Benchmark for C14H20MnN2O10 (P-1)

Volume: calculated: r2SCAN+D3(BJ) 8.807 Å³/atom; optB88-vdW 8.654 Å³/atom; vdW-DF2 9.434 Å³/atom; rVV10 8.982 Å³/atom; HSE06+D3(BJ) 9.082 Å³/atom; r2SCAN+rVV10 8.7 Å³/atom | experiment: 9.37 Å³/atom (295 K, diffraction)